Calculated properties

1. ordered Rb0.5Na0.5AgTe (P-3m1, #164): PET-MAD-S 1.6 (machine-learned potential) elastic tensor component C44 11.93 GPa, Poisson's ratio (Hill) 0.264, polycrystalline P-wave velocity 2.887 km s⁻¹, polycrystalline shear wave velocity 1.635 km s⁻¹, elastic Debye temperature θD 174.3 K
2. Sc3In3TiSe8 (R-3m, #166): DFT-PBEsol elastic tensor component C44 30.32 GPa, Poisson's ratio (Hill) 0.217, polycrystalline P-wave velocity 3.912 km s⁻¹, polycrystalline shear wave velocity 2.352 km s⁻¹, elastic Debye temperature θD 266.9 K
3. ordered Mg0.25Cd0.25Hg0.5Se (R3m, #160): PET-MAD-S 1.6+D3(BJ) (machine-learned potential) elastic tensor component C44 12.28 GPa, Poisson's ratio (Hill) 0.372, polycrystalline P-wave velocity 3.285 km s⁻¹, polycrystalline shear wave velocity 1.482 km s⁻¹, elastic Debye temperature θD 163.5 K
4. MoNi8 (I4/mmm): EAM (force field) elastic tensor component C44 126.2 GPa, Poisson's ratio (Hill) 0.321, polycrystalline P-wave velocity 5.326 km s⁻¹, polycrystalline shear wave velocity 2.736 km s⁻¹, elastic Debye temperature θD 406.9 K
5. TaNbS8 (P422): PET-OMat-S (machine-learned potential) elastic tensor component C44 41.70 GPa, Poisson's ratio (Hill) 0.178, polycrystalline P-wave velocity 5.286 km s⁻¹, polycrystalline shear wave velocity 3.307 km s⁻¹, elastic Debye temperature θD 409.1 K
6. IrZn2Cu4 (R3m, #160): PET-OMat-S (machine-learned potential) elastic tensor component C44 31.68 GPa, Poisson's ratio (Hill) 0.360, polycrystalline P-wave velocity 4.305 km s⁻¹, polycrystalline shear wave velocity 2.016 km s⁻¹, elastic Debye temperature θD 286.4 K
7. Sc2MnGeO6 (R3, #146): PET-OMat-S (machine-learned potential) elastic tensor component C44 64.86 GPa, Poisson's ratio (Hill) 0.312, polycrystalline P-wave velocity 7.400 km s⁻¹, polycrystalline shear wave velocity 3.867 km s⁻¹, elastic Debye temperature θD 572.1 K
8. Fe6CoSi (P4/mmm): SevenNet-0 (machine-learned potential) elastic tensor component C44 99.85 GPa, Poisson's ratio (Hill) 0.325, polycrystalline P-wave velocity 4.539 km s⁻¹, polycrystalline shear wave velocity 2.310 km s⁻¹, elastic Debye temperature θD 343.4 K
9. Rh2CoAl3 (P4/mmm): PET-OMat-S (machine-learned potential) elastic tensor component C44 113.9 GPa, Poisson's ratio (Hill) 0.271, polycrystalline P-wave velocity 6.516 km s⁻¹, polycrystalline shear wave velocity 3.651 km s⁻¹, elastic Debye temperature θD 515.8 K
10. Mg3BeN2O (P4/mmm): MACE-MPA-0 (machine-learned potential) elastic tensor component C44 62.02 GPa, Poisson's ratio (Hill) 0.252, polycrystalline P-wave velocity 9.614 km s⁻¹, polycrystalline shear wave velocity 5.536 km s⁻¹, elastic Debye temperature θD 839.9 K
11. ZnGa2GeO6 (R3), on the lattice of ZnIn2GeO6: SevenNet-l3i5+D3(BJ) (machine-learned potential) elastic tensor component C44 21.30 GPa, Poisson's ratio (Hill) 0.071, polycrystalline P-wave velocity 3.893 km s⁻¹, polycrystalline shear wave velocity 2.645 km s⁻¹, elastic Debye temperature θD 380.8 K
12. Co2Pt2Cu3 (I4mm, #107): PET-OMat-S (machine-learned potential) elastic tensor component C44 105.3 GPa, Poisson's ratio (Hill) 0.313, polycrystalline P-wave velocity 4.524 km s⁻¹, polycrystalline shear wave velocity 2.362 km s⁻¹, elastic Debye temperature θD 336.4 K
13. Sc2TiO3 (P-3m1): MACE-MPA-0 (machine-learned potential) elastic tensor component C44 86.33 GPa, Poisson's ratio (Hill) 0.322, polycrystalline P-wave velocity 8.052 km s⁻¹, polycrystalline shear wave velocity 4.124 km s⁻¹, elastic Debye temperature θD 619.9 K
14. AuCu3-type YSn3: DFT-PBEsol elastic tensor component C44 32.17 GPa, Poisson's ratio (Hill) 0.359, polycrystalline P-wave velocity 3.535 km s⁻¹, polycrystalline shear wave velocity 1.656 km s⁻¹, elastic Debye temperature θD 189.7 K; vs experimental value: Debye temperature = 210 K (calorimetric)
15. RhNi7 (Fm-3m, #225): DFT (LDA) elastic tensor component C44 157.8 GPa, maximum spin magnetic moment on a single atom 0.754 Bohr magnetons, magnetocrystalline anisotropy per atom (positive favours an easy axis over an easy plane) 0.000 meV atom⁻¹, volumetric magnetocrystalline anisotropy Kmc (positive for easy axis, negative for easy plane) 0.000 MJ/m³, mL (most magnetic element) 0.044 Bohr magnetons, Poisson's ratio (Hill) 0.303
16. Li2ZrF6 (P-31m, #162): PET-OMAD-S (machine-learned potential) elastic tensor component C44 44.74 GPa, Poisson's ratio (Hill) 0.242, polycrystalline P-wave velocity 5.404 km s⁻¹, polycrystalline shear wave velocity 3.154 km s⁻¹, elastic Debye temperature θD 467.7 K